Simulation summary

evGW0 from r²SCAN gives monoclinic scandium aluminum nitride (ScAl3N4) (space group Cm) a least direct gap by evGW0 of 5.76 eV.

evGW0 from r²SCAN predicts that orthorhombic magnesium mercury sulfide (Mg2HgS3) (space group Fdd2) has a least direct gap by evGW0 of 3.47 eV.

evGW0 from r²SCAN gives FeSi-type RuSi a least direct gap by evGW0 of 0.60 eV. In experiments on RuSi (P213), the band gap is 0.31 eV (activated resistivity).

evGW0 from r²SCAN predicts that orthorhombic CdHg2Te2S (space group Cmc21) has a least direct gap by evGW0 of 0.74 eV.

evGW0 from r²SCAN predicts that trigonal GaGeO3 (space group P-31m) has a least direct gap by evGW0 of 5.01 eV.

evGW0 from r²SCAN gives tetragonal zinc tin sulfide (Zn2SnS4) (space group I-42m) a least direct gap by evGW0 of 3.38 eV.

evGW0 from r²SCAN predicts that orthorhombic CdBiSe2Br (space group Pnma) has a least direct gap by evGW0 of 2.46 eV.

evGW0 from r²SCAN gives Mg3ZnTe4 (space group P-43m) a least direct gap by evGW0 of 3.59 eV.

evGW0 from r²SCAN gives tetragonal magnesium indium gallium sulfide (MgInGaS4) (space group I-4) a least direct gap by evGW0 of 4.08 eV.

evGW0 from r²SCAN gives rhombohedral zinc aluminum sulfide (Zn3Al2S6) (space group R3) a least direct gap by evGW0 of 4.48 eV.

evGW0 from r²SCAN gives ZnHfN2 (space group Pna21) a least direct gap by evGW0 of 4.44 eV.

evGW0 from r²SCAN gives As2Te2Se (space group R-3m) a least direct gap by evGW0 of 0.84 eV.